Calculated properties

AlY$_2$Lu in P4/mmm / GGA-PBEsol / volume: 25.4 Å³/atom
CaK<sub>2</sub>O<sub>4</sub>Zr in C2/m, monoclinic / r²SCAN / volume: 15.1 Å³/atom
FeHfSi in Pnma, orthorhombic / r²SCAN+rVV10 / volume: 14.8 Å³/atom
Ca2Nb2O7 in Cc / r²SCAN / volume: 12.9 Å³/atom; vs lab value: Ca2Nb2O7 (Pna21): volume = 12.73 Å³/atom (293 K, diffraction)